{"compound": "niobium hemicarbide", "space_group": "P-3m1", "system": "(10-10) in-plane biaxial strain of +1.6%", "method": "PBEsol", "remark": "without LO-TO splitting", "highest-frequency Γ mode without LO–TO splitting [1/cm]": 657}
{"compound": "EuInLaZn3", "space_group": "P3m1", "method": "HSE06", "remark": "without LO-TO splitting", "highest-frequency Γ mode without LO–TO splitting [1/cm]": 173}
{"compound": "ordered KLiSe0.5Te0.5", "space_group": "P4mm", "method": "PBEsol", "remark": "without LO-TO splitting", "highest-frequency Γ mode without LO–TO splitting [1/cm]": 353}
{"compound": "Ni6WZn", "space_group": "P4/mmm", "system": "(001) in-plane biaxial strain of +1%", "method": "HSE06", "remark": "without LO-TO splitting", "highest-frequency Γ mode without LO–TO splitting [1/cm]": 280}
{"compound": "STe5Zn6", "space_group": "Cm", "system": "(001) in-plane biaxial strain of -1%", "method": "PET-MAD-S 1.6+D3(BJ) (machine-learned potential)", "remark": "without LO-TO splitting", "highest-frequency Γ mode without LO–TO splitting [1/cm]": 294}
{"compound": "Fe4Pt5", "space_group": "I4/mmm", "method": "r²SCAN", "remark": "without LO-TO splitting", "highest-frequency Γ mode without LO–TO splitting [1/cm]": 219}
{"compound": "Ti4LiCu", "space_group": "Cmmm", "system": "on the lattice of Zr4LiCu", "method": "r²SCAN", "remark": "without LO-TO splitting", "highest-frequency Γ mode without LO–TO splitting [1/cm]": 350}
{"compound": "Cd2HgZn3Se6", "space_group": "P3m1", "system": "on the lattice of Cd2HgZn3S6", "method": "PBEsol", "remark": "without LO-TO splitting", "highest-frequency Γ mode without LO–TO splitting [1/cm]": 279}
{"compound": "AuCa3N", "space_group": "Pm-3m", "method": "HSE06", "remark": "without LO-TO splitting", "highest-frequency Γ mode without LO–TO splitting [1/cm]": 322}
{"compound": "LaN2Rh2Sr", "space_group": "P-4m2", "method": "HSE06", "remark": "without LO-TO splitting", "highest-frequency Γ mode without LO–TO splitting [1/cm]": 786}
{"compound": "N5Ta3VZr", "space_group": "P3m1", "method": "PBEsol", "remark": "without LO-TO splitting", "highest-frequency Γ mode without LO–TO splitting [1/cm]": 631}
{"compound": "Cl2Sr2Te", "space_group": "P-3m1", "method": "LDA", "remark": "without LO-TO splitting", "highest-frequency Γ mode without LO–TO splitting [1/cm]": 201}
{"compound": "N4NbTi2Zr", "space_group": "Pmm2", "method": "SevenNet-l3i5 (machine-learned potential)", "remark": "without LO-TO splitting", "highest-frequency Γ mode without LO–TO splitting [1/cm]": 706}
{"compound": "HfInSSe", "space_group": "R3m", "method": "PBEsol", "remark": "without LO-TO splitting", "highest-frequency Γ mode without LO–TO splitting [1/cm]": 294}
{"compound": "AsBaRu", "space_group": "P4/nmm", "system": "(001) in-plane biaxial strain of +1%", "method": "HSE06", "remark": "without LO-TO splitting", "highest-frequency Γ mode without LO–TO splitting [1/cm]": 270}
{"compound": "CuIr2Rh2", "space_group": "Cm", "system": "at 10 GPa", "method": "PET-OMAD-S (machine-learned potential)", "remark": "without LO-TO splitting", "highest-frequency Γ mode without LO–TO splitting [1/cm]": 246}
{"compound": "AlMoW4", "space_group": "P4/mmm", "method": "HISS", "remark": "without LO-TO splitting", "highest-frequency Γ mode without LO–TO splitting [1/cm]": 366}
{"compound": "MgHgTe2", "space_group": "Pmn21", "method": "HISS", "remark": "without LO-TO splitting", "highest-frequency Γ mode without LO–TO splitting [1/cm]": 238}
{"compound": "ordered Mo0.25W0.75", "space_group": "Immm", "system": "in the unit cell of TaW3", "method": "r²SCAN", "remark": "without LO-TO splitting", "highest-frequency Γ mode without LO–TO splitting [1/cm]": 242}
{"compound": "ordered Cd0.75Zn0.25Te0.75S0.25", "space_group": "Pmm2", "system": "-2% [001] uniaxial strain", "method": "r²SCAN", "remark": "without LO-TO splitting", "highest-frequency Γ mode without LO–TO splitting [1/cm]": 260}
{"compound": "zinc telluride", "space_group": "P6_422", "system": "+2.25% [0001] uniaxial strain", "method": "Stillinger-Weber (force field)", "remark": "doubtful: it relaxed to a cell whose proportions differ from the given one's by over 8%; without LO-TO splitting", "highest-frequency Γ mode without LO–TO splitting [1/cm]": 235, "observed": "unstrained ZnTe (zinc blende, F-43m): highest zone-centre phonon 177 cm⁻¹ (single crystal, 300 K, off-resonance Raman)"}
{"compound": "NiAs-type titanium(II) selenide", "space_group": "P6_3/mmc", "method": "LDA", "remark": "without LO-TO splitting", "highest-frequency Γ mode without LO–TO splitting [1/cm]": 283}
{"compound": "BaOTeZn", "space_group": "P3m1", "method": "LDA", "remark": "without LO-TO splitting", "highest-frequency Γ mode without LO–TO splitting [1/cm]": 521}
{"compound": "BaNa2S2Se2Sn", "space_group": "C2", "method": "PBEsol", "remark": "without LO-TO splitting", "highest-frequency Γ mode without LO–TO splitting [1/cm]": 333}